DFT results

| compound | symmetry | case | measured | method | remark | result |
|---|---|---|---|---|---|---|
| Co3AgAu3 | No. 107 | - | - | DFT-r2SCAN | - | net moment 0.8 μB per atom |
| AgAl2AsSe2 | No. 119 | - | - | DFT-r2SCAN | - | elastic constant C13 51.50 GPa; elastic constant C33 91.14 GPa; elastic constant C44 24.07 GPa; Poisson's ratio (Hill average) 0.336; longitudinal speed of sound in a polycrystal 4.591 km/s; transverse speed of sound in a polycrystal 2.281 km/s |
| B2 strontium oxide | - | at 15 GPa | - | TASK | - | hole mass (harmonic mean over directions) 0.890 m_e |
| PbCd2Te3 | No. 15 | - | - | PET-OMAD-S (machine-learned potential) | without LO-TO splitting | top optical phonon 120 cm⁻¹ |
| CsNbCl6 | F-43m | - | - | DFT-HSE06 | - | volume 37 Å³ per atom |
| CaAuAs | No. 187 | - | - | DFT-r2SCAN | without LO-TO splitting | top optical phonon 183 cm⁻¹ |
| W2VSe4Te2 | No. 156 | under biaxial strain of -3% in the (0001) plane | - | HSE06+D3(BJ) | - | density of states within about 0.2 eV of the Fermi level 0.145 states/eV per atom; spin polarisation near the Fermi level -30.19 %; largest spin moment on one atom 1.454 μB |
| NaHgSe | No. 12 | - | - | DFT-PBEsol | - | hole mass (harmonic mean over directions) 0.467 m_e; shear modulus (Hill average) 4.26 GPa; Young's modulus (Hill average) 11.60 GPa; Poisson's ratio (Hill average) 0.362; longitudinal speed of sound in a polycrystal 1.795 km/s |
| CoPt2In3 | No. 164 | - | - | DFT-PBEsol | - | net moment 0.2 μB per atom |
| Hf2IrAl5 | C2/m | - | - | DFT-HSE06 | - | energy of formation -0.4 eV per atom |
| Cu2CdPbS3Te | No. 8 | - | - | PET-OMat-S (machine-learned potential) | - | lowest optical phonon at the zone centre (negative if imaginary) 48.66 cm⁻¹ |
| LaNiO3 | No. 167 | ε_biax = +3% in the (0001) plane, all other strains zero | unstrained LaNiO3 (R-3c): band gap = 0 eV (a metal, no gap) | DFT-HSE06 | - | calculated band gap 0.0 eV |
| Y4SeO2 | R-3m | - | - | SG4 | - | density of states within about 0.2 eV of the Fermi level 0.541 states/eV per atom |
| Hf2Sn3Se10 | No. 12 | - | - | HSE06+D3(BJ) | - | calculated band gap 0.4 eV |
| Mg2ZrTiO6 | P4/mmm | - | - | DFT-PBEsol | - | energy of formation -2.6 eV per atom |
| BeNa2GeS4 | I-4 | - | - | DFT (LDA) | - | calculated smallest direct gap 2.835 eV |